DFT results

compound	space group	case	functional	remark	result	experimental value
Ni2Ta	#65	-	HSEsol	-	computed band gap 0.00 eV	-
HfZr2VN4	I4/mmm	-	PBEsol	not the ground state	volume 11.1 Å³/atom	-
Ni2YBaSi2	#99	-	r2SCAN	doubtful: it relaxed to a cell whose proportions differ from the given one's by over 8%; without LO-TO splitting	highest zone-center phonon 346 cm-1	-
Sc2BN3	#12	-	r2SCAN	-	lowest optical phonon at the zone centre (negative if imaginary) -303.0 cm⁻¹	-
Pd3NbMg2	#123	-1% biaxial strain in the (100) plane	HSE06	-	density of states within about 0.2 eV of the Fermi level 0.342 states/eV per atom; energy relative to the unstrained cell 1.678 meV/atom; mean in-plane stress, positive in tension -1.929 GPa	-
ordered In0.75Al0.25Sb0.25As0.75	#25	-	r2SCAN	-	formation energy -0.38 eV/atom	-
GaCu2Y2	#65	-	r2SCAN+rVV10	-	volume 19.6 Å³/atom	-
YTeO	Cmce	-	PBEsol	without LO-TO splitting	highest zone-center phonon 472 cm-1	-
HfSn2SiO6	#146	-2% biaxial strain in the (0001) plane	PBEsol	-	computed band gap 1.81 eV	-
wurtzite boron phosphide	-	-3.6% uniaxial strain along [0001]	PBEsol	-	computed band gap 0.76 eV	unstrained BP (zincblende, F-43m): band gap 2.1 eV (300 K)
Zn2MgSe2Te	#44	-	PBEsol	-	formation energy -0.71 eV/atom	-
huanzalaite (magnesium tungsten oxide)	-	+2% biaxial strain in the (001) plane	HSE06	without LO-TO splitting	highest zone-center phonon 926 cm-1	unstrained MgWO4 (P2/c): highest zone-centre phonon 917 cm⁻¹ (Raman spectroscopy)
AlHg2AgTe4	#121	at 6 GPa	PBEsol	without LO-TO splitting	highest zone-center phonon 340 cm-1	-
rock-salt BaO	Fm-3m	-	GLLB-SC	-	computed band gap 4.58 eV	band gap 4.0 eV (rocksalt)
Pt6SnSb	Fm-3m	-	PET-OMat-S (machine-learned potential)	-	shear modulus (Hill average) 34.58 GPa; Young's modulus (Hill average) 97.56 GPa; elastic constant C11 227.2 GPa; elastic constant C12 159.6 GPa; elastic constant C44 35.09 GPa; Poisson's ratio (Hill average) 0.411	-
CuFr5O2Po	#123	+0.5% uniaxial strain along [110]	r2SCAN	-	volume 41.0 Å³/atom	-
rocksaline MoMgN2	-	+3% biaxial strain in the (10-10) plane	r2SCAN	without LO-TO splitting	highest zone-center phonon 752 cm-1	-
MoHfZr	#107	on the lattice of ZrNbMo	r2SCAN	-	resistivity times mean free path, ρλ (in the basal plane) 5.647 10⁻¹⁶ Ω m²; resistivity times mean free path, ρλ (along c) 10.96 10⁻¹⁶ Ω m²	-
BaHSBr	#186	-	r2SCAN	-	formation energy -1.68 eV/atom	-
zirconium germanate (ZrGeO4)	#65	-	PBEsol	-	transverse speed of sound in a polycrystal 4.355 km/s; elastic Debye temperature 647.9 K	-
PtCd2O4	#55	-	PBEsol	-	transverse speed of sound in a polycrystal 2.321 km/s; elastic Debye temperature 338.1 K	-
Pb2TiO6	#162	-	WC	-	elastic constant C13 116.0 GPa; elastic constant C33 179.1 GPa; elastic constant C44 97.57 GPa; Poisson's ratio (Hill average) 0.301; longitudinal speed of sound in a polycrystal 5.585 km/s; transverse speed of sound in a polycrystal 2.978 km/s	-
Rh2In3	P-3m1	-	PBEsol	-	bulk modulus 132 GPa	-
MnCoCaGe2	#119	+0.5% biaxial strain in the (001) plane	PBEsol	-	strain normal to the (001) plane -0.480 %	-
In2SiS	#166	-	HSE03	without LO-TO splitting	highest zone-center phonon 248 cm-1	-
Al5Ag	#12	-	HSE06	-	formation energy 0.02 eV/atom	-
ordered In2.5Al0.5N2As	#156	-	PET-MAD-S 1.6 (machine-learned potential)	-	volume 18.4 Å³/atom	-
IrPtNi2Si2	P4mm	-	RPA@r2SCAN	-	formation energy -0.51 eV/atom	-
BeMgGe2As4	#82	-	LDA	doubtful: it includes the strain energy of another functional's geometry	formation energy -0.16 eV/atom	-
SnGeSi6	Pmm2	at 2 GPa	HSE06	-	volume 21.5 Å³/atom	-
L21 FeCo2Si	-	+2.25% biaxial strain in the (001) plane	PET-OMat-S (machine-learned potential)	-	energy relative to the unstrained cell 5.451 meV/atom; mean in-plane stress, positive in tension 3.816 GPa	-
Al2InP3	#31	-	r2SCAN	-	formation energy -0.61 eV/atom	-